Computed values

WIr5 (Cmmm) was studied in LDA, where its average volume per atom equals 14 Å³/atom.

YTeCl (P4/nmm) was studied in vdW-DF-cx, where its average volume per atom equals 25 Å³/atom.

Within B3LYP, KLi2P (R3m) is found to have an average volume per atom of 24 Å³/atom.

Within LDA, Zn5S3Te2 (C2) (+3% uniaxial strain along [010]) is found to have an average volume per atom of 22 Å³/atom.

Within PBEsol, CoIn2 (I4/mcm) is found to have an average volume per atom of 18 Å³/atom. Measurements on CoIn2 (Fddd) find a volume of 18.46 Å³/atom (diffraction).

CsRbO2 (C222_1) was studied in r²SCAN, where its average volume per atom equals 24 Å³/atom.

Zr2PdNiZn2In2 (P-4m2) was studied in vdW-DF-cx, where its average volume per atom equals 17 Å³/atom.

FeB-type TiSi (Pnma) was studied in r2SCAN-L, where its average volume per atom equals 15 Å³/atom.

Within SOGGA, Al2Se3 (Imm2) is found to have an average volume per atom of 24 Å³/atom. When Al2Se3 (Cc) is measured, the volume is 24.63 Å³/atom (diffraction).

PtPdIn (C2/m) was studied in r2SCAN+SOC, where its average volume per atom equals 17 Å³/atom.

Within PBE0, Cd4ZnS2Te3 (R3m) is found to have an average volume per atom of 30 Å³/atom.

Within HSE06, Pb5HgSe3Te3 (P3m1) is found to have an average volume per atom of 31 Å³/atom.

Within HSE06, B5PAsSb3 (Imm2) (under 1 GPa pressure) is found to have an average volume per atom of 16 Å³/atom.

Au5Pd (R32) was studied in PBEsol, where its average volume per atom equals 17 Å³/atom.

Within r²SCAN, MoGe (Cmcm) is found to have an average volume per atom of 15 Å³/atom.

ZrTiS4 (Imma) was studied in r²SCAN, where its average volume per atom equals 22 Å³/atom.

Sn2Si3C4Ge (R3m) (under 4.5 GPa pressure) was studied in HSEsol, where its average volume per atom equals 14 Å³/atom.

Within r²SCAN, LaMn2AlGaGe (P4mm) (remark: doubtful: it relaxed to a cell whose proportions differ from the given one's by over 8%) is found to have an average volume per atom of 20 Å³/atom.

Pd3Nb2O8 (P-1) was studied in HSE12s, where its average volume per atom equals 14 Å³/atom.

Pt5Si (P-1) was studied in HSE06, where its average volume per atom equals 15 Å³/atom.

Within optB86b-vdW, ScAgS2 (R-3m) is found to have an average volume per atom of 23 Å³/atom.

Zn2In3AlO8 (R-3m) was studied in PET-OMAD-S (machine-learned potential), where its average volume per atom equals 12 Å³/atom.

In3AuAs4 (I-42m) was studied in PET-OMAD-S (machine-learned potential), where its average volume per atom equals 27 Å³/atom.

Within r²SCAN, NaSr2InI2Br4 (P1) (under 0.5 GPa pressure) is found to have an average volume per atom of 38 Å³/atom.

Within rVV10, AgO2F6 (P-1) (under 1 GPa pressure) is found to have an average volume per atom of 12 Å³/atom.

Within PBEsol, NaMgAu2In2 (P-3m1) is found to have an average volume per atom of 20 Å³/atom.

L11 PtPd was studied in BEEF-vdW, where its average volume per atom equals 16 Å³/atom.

Li3Te2 (P-3m1) was studied in LDA, where its average volume per atom equals 22 Å³/atom.

LaCu2AsP (I4mm) was studied in MS1, where its average volume per atom equals 18 Å³/atom.

Within HSE06, Pb4Sn2S3Se3 (C2/m) is found to have an average volume per atom of 27 Å³/atom.

Within PBEsol, TaTiW (Imma) is found to have an average volume per atom of 17 Å³/atom.

MgZr6Al (P4/mmm) was studied in BEEF-vdW, where its average volume per atom equals 22 Å³/atom.